According to r²SCAN+rVV10, a (11-20) slab of PbMn2Cl6 in P-31m, No. 162 (film thickness 9.7 Å) has an electron affinity χ of 3.70 eV.
At the HSE06 level, a (0 1 0) slab of Ba2N2At in C2/c, No. 15 (film thickness 8.8 Å) (remark: doubtful: this k-mesh is coarse for a metal) shows an electron affinity χ of 1.48 eV.
According to LDA, a 2D form of Ge4SeSTe2 (remark: doubtful) has an electron affinity χ of 3.84 eV.
At the HSE06 level, a (1 0 0) slab of TaAsO5 in P4/n, No. 85 (film thickness 10.0 Å) shows an electron affinity χ of 4.76 eV.
At the HSE06 level, a (0 0 1) slab of Cs2AgCl in Cmcm, No. 63 (film thickness 14.6 Å) shows an electron affinity χ of 1.69 eV.
In the lab, GeS (Pnma) shows an electron affinity of 4.11 eV (photoemission ionisation energy minus band gap). At the HSE06 level, a 2D form of GeS in P3m1, No. 156 (1 layer thick) (remark: doubtful) shows an electron affinity χ of 3.88 eV.
According to HSE06, a (1 0 0) slab of Sn2Ge3C in Imm2, No. 44 (film thickness 7.8 Å) has an electron affinity χ of 4.07 eV.
According to r2SCAN, a (11-20) slab of Lu2O2Se in P6_3/mmc, No. 194 (film thickness 7.4 Å) has an electron affinity χ of 2.59 eV.
At the r2SCAN level, a (10-10) slab of ScGaN2 in R-3m, No. 166 (film thickness 5.4 Å) shows an electron affinity χ of 2.47 eV.
According to HISS, substitutional Ti on the Hf site (12-fold site) in a sheet of HfSTe (sublattice concentration 1/12) (remark: doubtful) has an electron affinity χ of 4.94 eV.
According to r2SCAN, the (100) surface of Be3ZnO4 in I-42m (10.0 Å film) has an electron affinity χ of 6.12 eV.
At the r2SCAN level, a (11-20) slab of LiSrP in P-6m2, No. 187 (film thickness 6.4 Å) shows an electron affinity χ of 2.78 eV.
At the r2SCAN level, a (0001) slab of hexagonal YH3O3 (film thickness 7.0 Å) shows an electron affinity χ of 1.09 eV.
At the r2SCAN level, the (11-20) surface of KRhSe2 in R3m (5.7 Å film) shows an electron affinity χ of 3.47 eV.
At the HISS level, the (100) surface of CoVO4 in Cmcm (8.1 Å film) shows an electron affinity χ of 4.61 eV.
According to r²SCAN+D3(BJ), a 2D form of CaOCl in C2/m, No. 12 (2-layer) has an electron affinity χ of 4.19 eV.